First-principles data

Crystal	Space group	System	Theory	Remark	Result	observed
Hf3TaNb2C6	P-3m1	-	DFT (PBE)	-	cell length a 3.220 angstrom; unit-cell parameter c 15.84 angstrom; density ρ 11.37 g/cc; mean NN distance 2.265 angstrom; shortest C–neighbor distance in the first coordination shell 2.249 angstrom; longest C–X distance (X = first-shell neighbor) 2.318 angstrom	-
Ta3NbS8	Imm2	-	PBE+D3(BJ)	-	mean atomic volume 18 A^3/atom	-
TiSi2O6	C222	-	hybrid DFT (HSE06)	-	calculated direct band gap 6.109 eV	-
WMoO6	P4mm	+0.8% uniaxial deformation along [100]	MACE-MPA-0 (machine-learned potential)	without LO-TO splitting	highest optical phonon frequency at Γ 957 cm⁻¹	-
Ag2NiSn	F-43m	-1.5% uniaxial deformation along [001]	LAK	-	density of electronic states g(E) within roughly 0.2 eV on either side of the Fermi level 0.378 states/eV per atom; mean Fermi speed 8.931 10⁵ m/s	-
LaLuO3	C2/m	-	AM05	-	calculated direct band gap 3.881 eV	LaLuO3 (perovskite, Pnma): optical gap = 5.6 eV
fluorite-type PtIn2	-	-	PET-OMat-S (machine-learned potential)	-	mean atomic volume 23 A^3/atom	volume = 21.37 Å³/atom (diffraction)
PdNi3	Pmmm	-	EAM (force field)	without LO-TO splitting	highest optical phonon frequency at Γ 283 cm⁻¹	-
ScGaBi2O6	R3	+0.8% uniaxial strain along [11-20]	DFT (PBE)	-	unit-cell parameter c 14.31 angstrom; density ρ 7.788 g/cc; mean NN distance 2.072 angstrom; shortest Sc–neighbor distance in the first coordination shell 2.054 angstrom; longest Sc–X distance (X = first-shell neighbor) 2.233 angstrom; average transverse strain -0.263 %	-
NbReB	Fmmm	-1.5% uniaxial deformation along [001]	SevenNet-l3i5 (machine-learned potential)	-	E_strain 2.307 meV atom⁻¹; axial stress under uniaxial loading (tensile positive) -3.865 GPa	-
Mg7La	P4/mmm	biaxially strained by +2% in the (001) plane	SevenNet-l3i5 (machine-learned potential)	-	E_strain 0.839 meV atom⁻¹; average in-plane stress (tensile positive) 0.251 GPa	-
CaF2	Fm-3m	-	DFT (PBE)	-	directionally averaged hole effective mass (harmonic mean) 2.027 m0	-
RuPtNi6	Pmm2	-	DFT (LDA)	-	net magnetization 0.4 μB/atom	-
Rb2CdCoF6	Cmmm	-	PBE+U	-	largest local spin magnetic moment μ_spin 2.810 μB	-
cuprite-type Ag2O	-	-	WC	without LO-TO splitting	highest optical phonon frequency at Γ 581 cm⁻¹	highest zone-centre phonon = 540 cm⁻¹ (powder, 300 K, far-infrared absorption)
WMoS3Se	-	two-dimensional structure, in-plane uniaxial ε = +1.6%, ⊥ shortest lattice translation, other dimensions kept constant	DFT (r2SCAN)	-	calculated direct band gap 1.684 eV	-
CdZn3STe3	Pm	+1% biaxial strain in the (001) plane	Stillinger-Weber (force field)	-	mean atomic volume 28 A^3/atom	-
Cs5LiS6	Amm2	-	SevenNet-0+D3(BJ) (machine-learned potential)	doubtful: it relaxed to a cell whose proportions differ from the given one's by over 8%; without LO-TO splitting	highest optical phonon frequency at Γ 509 cm⁻¹	-
InGaN2	Pmc21	-	PBE+D3	-	mean atomic volume 14 A^3/atom	-
GeSi5	P3m1	+2.25% biaxial strain parallel to (0001), zero out-of-plane strain	PET-OMat-S (machine-learned potential)	-	lowest optical phonon frequency at Γ (imaginary shown as negative) 90.20 cm⁻¹	-
ZrN	P-6m2	-	optB86b-vdW	-	formation energy -1.6 eV atom⁻¹	ZrN (Fm-3m): formation enthalpy = -364.91 kJ/mol (298 K)
Ni3Al4	C2/m	-	revPBE	doubtful: it includes the strain energy of another functional's geometry	formation energy -0.4 eV atom⁻¹	-
HfSnSe4	P2/m	-	PBE+D3(BJ)	-	calculated E_g 0.0 eV	-
Ti2WGe6	C222	biaxially strained by -1.5% in the (001) plane	DFT (r2SCAN)	-	mean atomic volume 15 A^3/atom	-